Calculated properties

tetragonal AuLaBaO₄ (No. 107), cell parameters taken from BaLaCuO₄ | MACE-MPA-0 (machine-learned potential) (remark: without LO-TO splitting) | ω_max(Γ) 797 cm^-1
monoclinic SnGeSi₆ (No. 6) | CHGNet 0.3.0 (machine-learned potential) (remark: without LO-TO splitting) | ω_max(Γ) 386 cm^-1
tetragonal Mg₄RbP₂As (No. 123), ε_[100] = +2.4%, uniaxial | r2SCAN meta-GGA (remark: without LO-TO splitting) | ω_max(Γ) 360 cm^-1
tetragonal Cu₄Cd₄As₃P (No. 107), cell parameters taken from Mg₄Cu₄As₃P | r2SCAN meta-GGA (remark: without LO-TO splitting) | ω_max(Γ) 293 cm^-1
rhombohedral SnInAg₂Sb₂ (No. 160), ε_[0001] = -0.75%, uniaxial | PET-OMat-S (machine-learned potential) (remark: without LO-TO splitting) | ω_max(Γ) 120 cm^-1
trigonal Mg₂Pd₂Sc (No. 164) | DFT (PBEsol) (remark: without LO-TO splitting) | ω_max(Γ) 280 cm^-1
monoclinic ZrCaGeO₅ (No. 15), under biaxial strain of -0.8% in the (001) plane | DFT (PBEsol) (remark: without LO-TO splitting) | ω_max(Γ) 842 cm^-1
SeOF2 (P1), at 2 GPa | rVV10 (remark: without LO-TO splitting) | ω_max(Γ) 922 cm^-1
rhombohedral CdGeIn₄O₈ (No. 160) | DFT (PBEsol) (remark: without LO-TO splitting) | ω_max(Γ) 616 cm^-1
cubic Ir₇Rh (No. 225) | r2SCAN meta-GGA (remark: without LO-TO splitting) | ω_max(Γ) 218 cm^-1
trigonal Al₅ScN₆ (No. 157) | r2SCAN meta-GGA (remark: without LO-TO splitting) | ω_max(Γ) 772 cm^-1
trigonal Tl₂Al₂OSe₃ (No. 156) | MACE-MPA-0 (machine-learned potential) (remark: without LO-TO splitting) | ω_max(Γ) 344 cm^-1
Ag2Rh5 (I4/mmm) | DFT (PBEsol) (remark: without LO-TO splitting) | ω_max(Γ) 239 cm^-1
monoclinic In₂O₃ (No. 12), +3% [100] uniaxial strain, lateral dimensions fixed | DFT (PBEsol) (remark: without LO-TO splitting) | ω_max(Γ) 579 cm^-1 [measured: unstrained In2O3 (cubic bixbyite, Ia-3): highest zone-centre phonon 628 cm⁻¹ (powder, 300 K, Raman scattering)]
orthorhombic ZnHgBeTe₃ (No. 44) | r2SCAN meta-GGA (remark: without LO-TO splitting) | ω_max(Γ) 439 cm^-1
cubic AuCs (No. 225) | PET-OMAD-S (machine-learned potential) (remark: without LO-TO splitting) | ω_max(Γ) 56 cm^-1
tetragonal Cd₂Rb₂F₄BrCl (No. 107), under an applied pressure of 0.5 GPa | DFT (PBEsol) (remark: without LO-TO splitting) | ω_max(Γ) 419 cm^-1
tetragonal GaMg₂CsSe₄ (No. 121) | HSE06 hybrid DFT (remark: without LO-TO splitting) | ω_max(Γ) 253 cm^-1
ZrCuIn (P63mc), on the lattice of ZrAuIn | HSE12s (remark: without LO-TO splitting) | ω_max(Γ) 177 cm^-1
cubic NiSi₂ (No. 225), under biaxial strain of +0.75% in the (110) plane | HSE06 hybrid DFT (remark: without LO-TO splitting) | ω_max(Γ) 337 cm^-1
tetragonal Al₃NAs₂ (No. 119), under an applied pressure of 16 GPa | DFT (PBEsol) (remark: without LO-TO splitting) | ω_max(Γ) 654 cm^-1
MgTi2Cr (P4/mmm), on the lattice of MgTi2Mo | SevenNet-0 (machine-learned potential) (remark: doubtful: it relaxed to a cell whose proportions differ from the given one's by over 8%; without LO-TO splitting) | ω_max(Γ) 267 cm^-1
Pb5SSe4 (R3m) | DFT (PBEsol) (remark: without LO-TO splitting) | ω_max(Γ) 233 cm^-1
MgHg6Te7 (R3m), +1.6% uniaxial strain along [0001] | r2SCAN meta-GGA (remark: without LO-TO splitting) | ω_max(Γ) 251 cm^-1